Computed values

compound & symmetry & theory & result & measured \\
\hline
tetragonal BiOCl & P4/nmm & MS2 & unit-cell parameter a 3.881 angstrom; c-axis lattice parameter 7.560 angstrom & a = 3.891, c = 7.369 Å (PbFCl type, 299 K) \\
cubic YbIn₃ & Pm-3m & SCAN & unit-cell parameter a 4.572 angstrom & a = 4.611 Å (diffraction) \\
zincblende zinc selenide & F-43m & revPBE+D3 & unit-cell parameter a 5.628 angstrom & a = 5.668 Å (300 K) \\
orthorhombic CsBi₃Se₅ & Pnma & vdW-DF2 & unit-cell parameter a 23.287 angstrom; lattice parameter b 4.344 angstrom; c-axis lattice parameter 12.969 angstrom & a = 22.74, b = 4.171, c = 12.472 Å (293 K, diffraction, on the paper's own axes) \\
211 MAX phase Nb₂AlC & - & rev-vdW-DF2 & unit-cell parameter a 3.108 angstrom; c-axis lattice parameter 13.888 angstrom & a = 3.1, c = 13.8 Å (MAX phase) \\
triclinic Na₂Be₄(B₂O₅)(BO₃)₂ & P1 & vdW-DF2 & unit-cell parameter a 8.969 angstrom; lattice parameter b 12.915 angstrom; c-axis lattice parameter 15.454 angstrom; α 90.01 degrees; crystallographic angle β 89.98 degrees; unit-cell parameter γ 69.62 degrees & - \\
orthorhombic CsB₃O₅ (cesium triborate) & P2₁2₁2₁ & rVV10 & unit-cell parameter a 6.141 angstrom; lattice parameter b 8.524 angstrom; c-axis lattice parameter 9.309 angstrom & a = 6.18, b = 8.48, c = 9.17 Å (diffraction, on the paper's own axes) \\
CsYCdSe3 & Cmcm & r2SCAN+rVV10 & unit-cell parameter a 4.247 angstrom; lattice parameter b 15.820 angstrom; c-axis lattice parameter 11.094 angstrom & a = 4.239, b = 15.819, c = 11.064 Å (153 K, diffraction, on the paper's own axes) \\
HoCoO3 & Pnma & MS2 & unit-cell parameter a 5.384 angstrom; lattice parameter b 7.335 angstrom; c-axis lattice parameter 5.094 angstrom & a = 5.416, b = 7.375, c = 5.144 Å (diffraction, on the paper's own axes) \\
trigonal Zn₃In₂S₆ & P3m1 & r2SCAN+D4 & unit-cell parameter a 3.862 angstrom; c-axis lattice parameter 18.160 angstrom & a = 3.87, c = 18.9 Å (X-ray diffraction) \\
L12 Mn₃Ir & Pm-3m & DFT-PBE & unit-cell parameter a 3.686 angstrom & a = 3.794 Å (γ', ordered Cu3Au type) \\
orthorhombic BaHgSe₂ & Pmc2₁ & DFT-r2SCAN & unit-cell parameter a 4.411 angstrom; lattice parameter b 15.017 angstrom; c-axis lattice parameter 7.681 angstrom & a = 4.358, b = 14.881, c = 7.59 Å (153 K, diffraction, on the paper's own axes) \\
hexagonal Zr₅Pb₃ & P6₃/mcm & BEEF-vdW & unit-cell parameter a 8.686 angstrom; c-axis lattice parameter 5.887 angstrom & a = 8.529, c = 5.852 Å (diffraction) \\
hexagonal Laves phase NbFe₂ & - & r2SCAN+D4 & unit-cell parameter a 4.878 angstrom; c-axis lattice parameter 7.937 angstrom & a = 4.838, c = 7.889 Å (MgZn2 type (C14)) \\
rhombohedral PtTe & R-3m & PBE+D3 & unit-cell parameter a 3.972 angstrom; c-axis lattice parameter 19.628 angstrom & a = 3.958, c = 19.819 Å (295 K, powder X-ray diffraction) \\
skutterudite iridium triantimonide & - & DFT-HSE06 & unit-cell parameter a 9.273 angstrom & a = 9.253 Å (skutterudite, 298 K) \\